r2SCAN gives ε-titanium(II) oxide (under biaxial strain of +1.5% in the (0001) plane) a volume of 10.5 Å³ per atom. Measurements on unstrained TiO (Fm-3m) find a volume of 9.11 Å³/atom (diffraction).

r2SCAN predicts that Sr2CrNbO6 (C2/m) (spins alternating (110) planes) has a net magnetic moment of 0.00 μB per atom.

r2SCAN gives TiNb11 (Immm, no. 71) a density of 8.270 g/cm³, a mean distance to the nearest neighbour of 2.832 Å, a lattice constant a of 4.651 Å, a lattice constant b of 9.356 Å, a lattice constant c of 9.873 Å and a mean distance from the Ti site to its 8 nearest neighbours of 2.866 Å.

mTASK gives carbon dioxide (P6222, no. 180) a mean electron effective mass of 0.90 electron masses.

PBEsol gives In8Ga3 (C2/m, no. 12) (remark: doubtful: the k-mesh, or the interpolation on it, may be too coarse) a density of states within about 0.4 eV of the Fermi level of 0.404 states/eV per atom.

PBEsol gives Co2Au2GaSb (P-6m2) a lattice constant a of 4.259 Å, a lattice constant c of 5.699 Å, a density of 13.04 g/cm³ and a mean distance to the nearest neighbour of 2.550 Å.

MS2 predicts that MgZrTe2 (P63/mmc, no. 194) has a volume of 24.8 Å³ per atom.

MACE-MPA-0 (machine-learned potential) predicts that WNi4Pd2Zn (P-4m2, no. 115) has a volume of 12.9 Å³ per atom.

HSE06 gives anti-ThCr2Si2-type Gd2BiO2 a volume of 20.9 Å³ per atom.

r2SCAN predicts that vanadium(II) selenide (P63/mmc, no. 194) (remark: not the ground state) has a lattice constant a of 3.789 Å, a lattice constant c of 6.198 Å, a density of 5.597 g/cm³, a mean distance to the nearest neighbour of 2.681 Å, a shortest distance from Se to its first shell of neighbours of 2.681 Å and a longest distance from Se to its first shell of neighbours of 2.681 Å. Experimentally, it has a = 3.59 Å (NiAs type).

PBEsol+DMFT gives Cs2NbI6 (Fm-3m, no. 225) (under biaxial strain of +1.2% in the (110) plane) a largest lasting moment of a d shell in the paramagnet of 1.005 μB and a largest instantaneous moment of a d shell of 1.751 μB.

WC predicts that NbRu7 (Fm-3m, no. 225) (remark: doubtful) has a density of states within about 0.2 eV of the Fermi level of 0.949 states/eV per atom.

r2SCAN gives Sc4Ag2CuAl (R-3m) a density of states within about 0.2 eV of the Fermi level of 0.722 states/eV per atom, a shear modulus (Hill average) of 36.89 GPa, a Young's modulus (Hill average) of 97.16 GPa, an elastic constant C11 of 147.2 GPa, an elastic constant C12 of 69.91 GPa and an elastic constant C13 of 48.99 GPa.

PBEsol gives BiInCl6 (R-3) a mean electron effective mass of 0.98 electron masses.

r2SCAN+rVV10 predicts that Ba4PtAg (C2/m, no. 12) has a density of states within about 0.2 eV of the Fermi level of 0.747 states/eV per atom.

HSE06 predicts that trizinc diantimonide (P-3m1, no. 164) has a density of states within about 0.2 eV of the Fermi level of 0.223 states/eV per atom.

rigid-ion Morse (force field) gives Ba5SrTi4O14 (Amm2, no. 38) (+1% strain along [001], no Poisson relaxation) an energy relative to the unstrained cell of 0.836 meV/atom and a uniaxial stress, positive in tension of 1.854 GPa.

BEEF-vdW gives L12 Fe3Pt (Pm-3m, no. 221) (↑↑↓ spin order) a computed band gap of 0.00 eV.

r2SCAN+rVV10 predicts that BaCdPt (P4/nmm, no. 129) has a density of states within about 0.2 eV of the Fermi level of 0.274 states/eV per atom.

HSE06 gives Sr4As2ClBr (P-1) (at 1.5 GPa) a volume of 30.6 Å³ per atom.

PBEsol predicts that Mn3Ru3Pt2Ni2 (P4mm, no. 99) (remark: not the ground state) has a formation energy of 0.04 eV per atom.

HSE06 gives gallium sesquioxide (Pnma, no. 62) a mean distance to the nearest neighbour of 1.864 Å, a lattice constant a of 5.562 Å, a lattice constant b of 2.922 Å and a mean distance from the Ga site to its first shell of neighbours of 2.325 Å.

PBEsol gives BiSbO4 (Cmmm) (remark: doubtful: two programs disagree under PBEsol) a mean electron effective mass of 0.37 electron masses.

r2SCAN gives VWZn (P3m1, no. 156) (under biaxial strain of +2% in the (11-20) plane) a density of states within about 0.2 eV of the Fermi level of 0.790 states/eV per atom, a mean Fermi velocity of 2.898 10⁵ m/s, an energy relative to the unstrained cell of 12.86 meV/atom and a mean in-plane stress, positive in tension of 6.609 GPa.